{"formula": "CdZnTe2", "sg": "P-4m2", "case": "+1.2% biaxial strain in the (110) plane", "xc": "r2SCAN", "volume [Å³/atom]": 32}
{"formula": "BaSrZrSnO6", "sg": "F-43m", "xc": "PBEsol", "volume [Å³/atom]": 14}
{"formula": "tantalum diselenide", "case": "freestanding sheet", "xc": "optB88-vdW", "lowest optical phonon at the zone centre (negative if imaginary) [cm⁻¹]": 129.9}
{"formula": "ordered Cd0.5Zn0.5S", "sg": "Cm", "xc": "PBEsol", "hole mass (harmonic mean over directions) [m_e]": 0.376}
{"formula": "ZrV4N5", "sg": "Immm", "case": "-1.2% uniaxial strain along [100]", "xc": "r2SCAN", "lattice constant a [Å]": 2.954, "lattice constant b [Å]": 4.226, "lattice constant c [Å]": 15.05, "density [g/cm³]": 6.454, "mean distance to the nearest neighbour [Å]": 2.036, "shortest distance from N to its first shell of neighbours [Å]": 2.013}
{"formula": "ordered Cd0.25Zn0.75Se", "sg": "Cm", "case": "at 12 GPa", "xc": "GLLB-SC", "electron effective mass [m_e]": 0.13}
{"formula": "BiSbGa2Te6", "case": "freestanding sheet, +3% biaxial strain in its plane", "xc": "MACE-MPA-0 (machine-learned potential)", "energy relative to the unstrained cell [meV/atom]": 9.434, "mean in-plane stress, positive in tension [N/m]": 1.509}
{"formula": "HfCo3Al2", "sg": "P6/mmm", "xc": "PBEsol", "calculated band gap [eV]": 0.0}
{"formula": "B2NSb", "sg": "C2/m", "xc": "PET-MAD-S 1.6 (machine-learned potential)", "remark": "doubtful: it includes the strain energy of another functional's geometry", "formation energy [eV/atom]": 0.2}
{"formula": "ordered Hg0.5Zn0.5S0.625Se0.375", "sg": "Cm", "case": "+1% uniaxial strain along [100]", "xc": "PBEsol", "lattice constant a [Å]": 15.20, "lattice constant b [Å]": 4.012, "lattice constant c [Å]": 14.03, "density [g/cm³]": 6.466, "mean distance to the nearest neighbour [Å]": 2.403, "shortest distance from Hg to its first shell of neighbours [Å]": 2.526}
{"formula": "In2GeSiO7", "sg": "Cm", "case": "+1.2% biaxial strain in the (001) plane", "xc": "HSE06@PBE", "calculated band gap [eV]": 4.1}
{"formula": "ordered Hf0.75Zr0.25O2", "sg": "Amm2", "case": "+0.75% biaxial strain in the (001) plane", "xc": "PBE", "volume [Å³/atom]": 11}
{"formula": "GeCO4", "sg": "P2", "xc": "WC", "electron effective mass [m_e]": 0.65}
{"formula": "HfV4C3", "sg": "P63/mmc", "case": "+2% uniaxial strain along [0001]", "xc": "r2SCAN", "volume [Å³/atom]": 11}
{"formula": "buetschliite-type K2MnSe2O6", "xc": "PBE+U", "formation energy [eV/atom]": -1.8}
{"formula": "BaAl2ZrO6", "sg": "R32", "xc": "B3LYP", "calculated smallest direct gap [eV]": 4.900}
{"formula": "ordered W0.5Mo0.5Te2", "sg": "P-6m2", "case": "-2.25% biaxial strain in the (0001) plane", "xc": "GLLB-SC", "electron effective mass [m_e]": 0.41}
{"formula": "ordered HgSe0.5Te0.5", "sg": "R-3m", "case": "on the lattice of Pb2SeTe", "xc": "r2SCAN", "density of states within about 0.2 eV of the Fermi level [states/eV per atom]": 0.689, "mean Fermi velocity [10⁵ m/s]": 4.572}
{"formula": "ordered Ta0.5Nb0.5N", "sg": "Pm", "xc": "r2SCAN", "calculated band gap [eV]": 0.0}
{"formula": "PtPd", "sg": "I41/amd", "xc": "EAM (force field)", "volume [Å³/atom]": 15}
{"formula": "aluminum arsenide", "case": "-0.75% uniaxial strain along [111]", "xc": "MACE-MPA-0 (machine-learned potential)", "volume [Å³/atom]": 23, "experiment": "unstrained AlAs (F-43m): volume = 22.67 Å³/atom (diffraction)"}
{"formula": "CdCl2-type nickel chloride", "case": "-4.5% biaxial strain in the (0001) plane", "xc": "B3LYP", "calculated band gap [eV]": 3.6, "experiment": "unstrained NiCl2 (R-3m): band gap = 4.7 eV"}
{"formula": "ZrNbRu2Si2", "sg": "Pm", "case": "at 4 GPa", "xc": "r2SCAN", "density of states within about 0.4 eV of the Fermi level [states/eV per atom]": 0.562}
{"formula": "LuOs2Si2", "sg": "I4/mmm", "xc": "r2SCAN", "lattice constant a [Å]": 4.153, "lattice constant c [Å]": 9.470, "density [g/cm³]": 12.43, "mean distance to the nearest neighbour [Å]": 2.532, "shortest distance from Si to its first shell of neighbours [Å]": 2.378, "longest distance from Si to its first shell of neighbours [Å]": 2.418, "experiment": "a = 4.12, c = 9.573 Å"}
{"formula": "cubic SRO", "xc": "r2SCAN", "density of states within about 0.2 eV of the Fermi level [states/eV per atom]": 0.238, "spin polarisation near the Fermi level [%]": -60.88, "largest spin moment on one atom [μB]": 1.603, "experiment": "SrRuO3 (Pnma): ordered moment = 1.4 μB (for Ru, neutron powder diffraction)"}
{"formula": "TaNbCN", "sg": "P3m1", "case": "-2.4% biaxial strain in the (11-20) plane", "xc": "PET-OMat-S (machine-learned potential)", "energy relative to the unstrained cell [meV/atom]": 12.13, "mean in-plane stress, positive in tension [GPa]": -5.584}
{"formula": "Au3Ag2Cu2Al2", "sg": "P3m1", "xc": "PBE", "density of states within about 0.2 eV of the Fermi level [states/eV per atom]": 0.280}
{"formula": "Cs4GaVP4", "sg": "I222", "xc": "SevenNet-0 (machine-learned potential)", "shear modulus (Hill average) [GPa]": 8.88, "Young's modulus (Hill average) [GPa]": 23.11}
{"formula": "CaSO4", "sg": "Cmcm", "xc": "PBEsol", "density [g/cm³]": 2.727, "mean distance to the nearest neighbour [Å]": 1.619, "lattice constant a [Å]": 5.336, "lattice constant b [Å]": 8.256, "lattice constant c [Å]": 7.528, "mean distance from the Ca site to its 6 nearest neighbours [Å]": 2.359, "experiment": "density = 2.98 g/cm³ (anhydrite, specific gravity), a = 6.993, b = 6.241, c = 7.001 Å (diffraction, on the paper's own axes)"}
{"formula": "copper gallium oxide", "sg": "P3m1", "case": "at 6 GPa", "xc": "r²SCAN+D4", "mean Fermi velocity [10⁵ m/s]": 1.132}
{"formula": "ordered Ga0.5Al0.5Sb", "sg": "Cm", "case": "+2.25% shear strain between [100] and [010]", "xc": "r2SCAN", "density of states within about 0.2 eV of the Fermi level [states/eV per atom]": 0.364, "mean Fermi velocity [10⁵ m/s]": 9.692, "energy relative to the unstrained cell [meV/atom]": 2.070, "shear stress [GPa]": 1.208}
{"formula": "TaCo6Ge6", "sg": "P6/mmm", "xc": "MACE-MPA-0 (machine-learned potential)", "remark": "without LO-TO splitting", "highest zone-center phonon [cm-1]": 339}